| crystal | space group | case | functional | volume [Å³/atom] | measured |
|---|---|---|---|---|---|
| NaHF | C2/m | - | PET-MAD-S 1.6 (machine-learned potential) | 13 | - |
| CdO | I4/m | - | PET-OMAD-S (machine-learned potential) | 19 | CdO (Fm-3m): volume = 12.94 Å³/atom (diffraction) |
| NbW5V2 | I4/mmm | - | rMS-RPBEl | 15 | - |
| MgZr3Pt2AgAl2 | Amm2 | - | PBEsol | 18 | - |
| Ba2SrTe3 | P-3m1 | - | HSE06 | 42 | - |
| Sc2ZrN3 | Immm | -0.5% uniaxial strain along [010] | HSE12s | 11 | - |
| Ga2O3 | Pbcn | +1% biaxial strain in the (010) plane | MACE-MPA-0 (machine-learned potential) | 10 | unstrained Ga2O3 (C2/m): volume = 10.44 Å³/atom (273 K, diffraction) |
| NbPt3 | Pm-3m | - | AM05 | 15 | NbPt3 (P21/m): volume = 15.35 Å³/atom (diffraction) |
| TaMnIrAl | F-43m | +1.5% uniaxial strain along [111] | optPBE-vdW | 14 | - |
| wurtzite MgTe | P6_3mc | at 2 GPa | PET-MAD-S 1.6+D3(BJ) (machine-learned potential) | 32 | MgTe (P63mc) at ambient pressure: volume = 32.42 Å³/atom (diffraction) |
| Pb3Sn2SeTe4 | R-3m | +1.6% biaxial strain in the (11-20) plane | PET-OMat-S (machine-learned potential) | 34 | - |
| MgHfZnGa | Pmmm | - | r2SCAN+SOC | 17 | - |
| NaTlSeTe | I2_12_12_1 | - | PBEsol | 35 | - |
| RuPt5 | C2/m | - | BEEF-vdW | 16 | - |
| Sr2N2Cl | C2/c | -2% biaxial strain in the (001) plane | PBEsol | 19 | - |
| Sn2Pb5Si | R3m | - | HSE06 | 37 | - |
| Ag2HgGeS3Te | Cm | +3% biaxial strain in the (001) plane | PBEsol | 25 | - |
| Sn2Si3Ge5 | R3m | - | PET-OMat-S (machine-learned potential) | 25 | - |
| Au2TlBiCl6 | R-3 | - | MACE-MPA-0 (machine-learned potential) | 33 | - |
| Cr2InB2 | Cmmm | - | r²SCAN | 11 | - |
| InGaSTe | P-3m1 | -0.5% biaxial strain in the (0001) plane | BEEF-vdW | 31 | - |
| TiTa4 | R-3m | -3.6% biaxial strain in the (0001) plane | PET-OMAD-S (machine-learned potential) | 17 | - |
| cubic ReO3 | - | - | MS-B86bl | 14 | volume = 13.02 Å³/atom (diffraction) |
| Al5AsSb4 | R3m | +2% uniaxial strain along [1-100] | PET-OMat-S (machine-learned potential) | 29 | - |